First-principles data

PBEsol gives Sr3Zn6Ga3PbGe2 (Fmm2, orthorhombic) an atomic volume of 20.6 A^3/atom.
HSE06 predicts that MgGa2GeN4 (Pmm2, orthorhombic) has an atomic volume of 11.6 A^3/atom.
LDA gives the point defect Sn_Sb in Na2ScSbSe4 (P2/m, monoclinic) (1 in 4) (remark: doubtful: it includes the strain energy of another functional's geometry) a ΔE_sub of -0.11 eV.
PBEsol gives the (1 1 0) facet of TiCrIrZn (F-43m, cubic) (10.7 Å film) a surface energy γ of 2.45 J/m^2.
DSH predicts that the point defect Br_O (next to 1 Sn and 2 Ti) in Sn2TiO4 (P42/mbc, tetragonal) (1 in 16) has a computed largest eigenvalue gap in the neighborhood of the Fermi level of 2.007 eV, a computed occupied-unoccupied gap of 2.007 eV, a total spin magnetic moment of the cell of 1 μ_B and a maximum site-projected spin moment of 0.364 μ_B. Experimentally, Sn2TiO4 (P42/mbc) has an optical gap of 1.5 eV (roughly, the onset of the photovoltage, at an unstated temperature, by surface photovoltage spectroscopy, on a powder).
PBEsol+DMFT gives Hf3TaFe4 (P4/mmm, tetragonal) a maximum long-time d-shell magnetic moment in the paramagnetic phase of 0.508 μ_B and a largest instantaneous d-shell magnetic moment of 1.750 μ_B.
HSE12s predicts that BaNb6ZnO9 (Pmm2) (middle pair) has a density of states within about 0.4 eV of the Fermi energy of 0.178 states/eV per atom.
SCAN gives the point defect N_P in CdSiP2 chalcopyrite (1 in 16) (remark: doubtful: it includes the strain energy of another functional's geometry) a ΔE_sub of 0.01 eV.
PBEsol gives the neutral point defect Ni_Pd (next to 4 Fe, 2 Ni and 6 Pd) in FePd2Ni (P2/m, monoclinic) (32-atom cell) an average outward movement of the atoms coordinating the defect site of -0.043 Å and a largest displacement of a host atom of 0.058 Å.
vdW-DF3-opt2 gives Y3AsS2 (Immm, orthorhombic) a density of states within about 0.4 eV of the Fermi energy of 0.381 states/eV per atom.
HSE12s predicts that the (1 0 0) facet of SrMgZnGa2 (I-4m2, tetragonal) (8.7 Å film) has a computed band gap of 0.00 eV.
WC gives the neutral point defect Va_Pt (site 2 of 4) in Ta2Pt9Al (P4/mmm, tetragonal) (24-atom cell, from the pure elements) (remark: doubtful: it includes the strain energy of another functional's geometry) a formation energy E_f of 2.19 eV.